Crystal, Space group, Functional, Result, measured
Hg3S2Cl2, Cmcm, HSE06 hybrid DFT, calculated minimum direct band gap 3.00 eV, "Hg3S2Cl2 (Pm-3n): band gap = 2.56 eV (powder, 295 K, diffuse reflectance)"
diphosphane, P2_1/c, HSE06 hybrid DFT, calculated minimum direct band gap 4.23 eV, -
Li3CuO2, Cmme, r2SCANh, calculated minimum direct band gap 2.75 eV; calculated density 3.57 g/cm3; decomposition energy (negative if stable) 56 meV per atom, -
Li3In2AlSn3, P3m1, HSE06 hybrid DFT, calculated minimum direct band gap 0.40 eV, -
Tl2TiF6, P-3m1, PBE0, calculated minimum direct band gap 6.52 eV; calculated density 6.12 g/cm3; decomposition energy (negative if stable) -21 meV per atom, -
elpasolite Cs2NaLuF6, -, r2SCAN0, calculated minimum direct band gap 10.33 eV; calculated density 5.37 g/cm3; decomposition energy (negative if stable) -28 meV per atom, -
Rb2SrTa2O7, I4/mmm, PBE0, calculated minimum direct band gap 4.91 eV; calculated density 6.72 g/cm3; decomposition energy (negative if stable) -36 meV per atom, -
Li2AuCl3, R-3m, r2SCAN meta-GGA, calculated minimum direct band gap 3.83 eV, -
CsAg2F5, Cmmm, r2SCAN meta-GGA, calculated minimum direct band gap 0.74 eV, -
TiNI, Pca21, r2SCAN+rVV10, calculated minimum direct band gap 1.14 eV, -
Rb3Co2O5, P2_1/m, r2SCAN+U, calculated minimum direct band gap 1.91 eV, -
Y3CuGeS7, P6_3, r2SCANh, calculated minimum direct band gap 2.81 eV; calculated density 4.25 g/cm3; decomposition energy (negative if stable) -19 meV per atom, "band gap = 2.12 eV (hexagonal, approximate value), density = 4.314 g/cm³ (hexagonal, calculated from lattice parameters, X-ray diffraction)"
ZnMnTe2, P4/nmm, r2SCAN+rVV10, calculated minimum direct band gap 0.86 eV, "ZnMnTe2 (alloy, F-43m): optical gap = 2.0 eV (UV-vis-NIR absorption edge)"
cotunnite-type tantalum oxynitride, -, HSE06 hybrid DFT, calculated minimum direct band gap 1.04 eV, "TaON (C2/m): smallest direct gap = 2.59 eV (powder, optical)"
Ba2LaNbO6, I4/m, HSE06 hybrid DFT, calculated minimum direct band gap 4.71 eV; calculated density 6.24 g/cm3; decomposition energy (negative if stable) 6 meV per atom, -
ZnCo4O5, I-4m2, HSE06 hybrid DFT, calculated minimum direct band gap 2.41 eV; calculated density 5.33 g/cm3, -
CsCuO2, Cmcm, HSE06 hybrid DFT, calculated minimum direct band gap 3.34 eV; calculated density 4.28 g/cm3; decomposition energy (negative if stable) -34 meV per atom, -
K6LaSb3, Cmc2_1, HSE06 hybrid DFT, calculated minimum direct band gap 1.68 eV, -
MgCdZn2Te4, I-4, HSE06 hybrid DFT, calculated minimum direct band gap 2.32 eV, -
RaBaOSe, P4/nmm, HSE06 hybrid DFT, calculated minimum direct band gap 3.17 eV, -
ThHfTe5, P2_1/m, HSE06 hybrid DFT, calculated minimum direct band gap 1.04 eV, -
NaHfTaWO8, I-4, HSE06 hybrid DFT, calculated minimum direct band gap 4.96 eV, -
LaHI2, P63/mmc, HSE06 hybrid DFT, calculated minimum direct band gap 4.02 eV, -
ordered MnTe0.75S0.25, R3m, DFT (PBE), calculated minimum direct band gap 1.18 eV, -